Ti2Se3S, sheet by HSE06 -> calculated direct gap Eg,dir 1.416 eV
zirconia (ZrO₂) [P3₁21, no. 152] by PBE -> calculated direct gap Eg,dir 4.746 eV [experiment: ZrO2 (monoclinic, P21/c): smallest direct gap = 5.3 eV (electron energy loss spectroscopy)]
Mo1 O12 W3 [I4mm, no. 107], (001) in-plane biaxial strain of +2.4%, no out-of-plane cell relaxation by PBEsol -> calculated direct gap Eg,dir 0.292 eV
Cd1 Pb1 S2 [R3m, no. 160] by PBE -> calculated direct gap Eg,dir 1.908 eV
Al3 O6 Sc1 [Cm, no. 8] by PBE0 -> calculated direct gap Eg,dir 7.082 eV
In1 Rb1 S2 [I-42d, no. 122], at 1.5 GPa by HSE06@PBE -> calculated direct gap Eg,dir 2.844 eV
Al1 B2 N4 Sc1 [P3m1, no. 156] by rev-vdW-DF2 -> calculated direct gap Eg,dir 1.361 eV
Hf3 O8 Sn1 [C2/m, no. 12], lattice parameters set to SnGe₃O₈ values by HSE06@PBE (remark: doubtful: the cells may differ in a second way, such as a distortion that only some of them made, so their differences needn't come from the stated change) -> calculated direct gap Eg,dir 5.605 eV